DFT results

Compound & Space group & Case & Method & V/N [Å³/atom] & measured \\
\hline
HfZrN2 & P-6m2 & - & DFT (PBEsol) & 11.6 & - \\
CdZn5S3Se3 & Cm & +1.5% biaxial strain in the (100) plane & PET-OMat-S (machine-learned potential) & 23.3 & - \\
Pb2ZrTiO6 & P4/mmm & at 6 GPa & DFT-LDA & 12.5 & - \\
Ge3S2Se & Immm & - & PET-OMat-S (machine-learned potential) & 21.0 & - \\
AuAg2Cu2In7 & P2 & -3% biaxial strain in the (001) plane & MACE-MPA-0 (machine-learned potential) & 20.7 & - \\
PtNi3Si4 & Pm & at 7.5 GPa & PET-OMat-S (machine-learned potential) & 12.5 & - \\
In2NP & R3m & - & DFT (PBE) & 21.3 & - \\
HfZrO4 & I41/a & +4.5% biaxial strain in the (001) plane & DFT (PBEsol) & 11.8 & - \\
Au2MnF6 & P42/mnm & - & PBE+U & 15.4 & - \\
Ga4Al2PAs5 & Cm & - & DFT (PBEsol) & 22.3 & - \\
LiAlPI & P63mc & +2% biaxial strain in the (0001) plane & PET-MAD-S 1.6 (machine-learned potential) & 27.4 & - \\
silver subfluoride (Ag2F) & P-3m1 & - & r2SCAN meta-GGA & 14.8 & volume = 14.56 Å³/atom (diffraction) \\